First-principles data

rhombohedral Cl6KNb in R-3, 8 GPa / PBEsol / static k value: 11
trigonal ordered Mg0.25Cd0.75S in P3m1 / r2SCAN / static k value: 8
alpha-BeO, uniaxial [1-100] strain of +2% / r2SCAN+D3(BJ) / static k value: 7 [measured: unstrained BeO (P63mc): static permittivity 7.35 (293 K, dielectric measurement at 2 MHz)]
tetragonal AlCd2NaS4 in I-42m, using the AgCd2AlS4 cell parameters / PBEsol / static k value: 8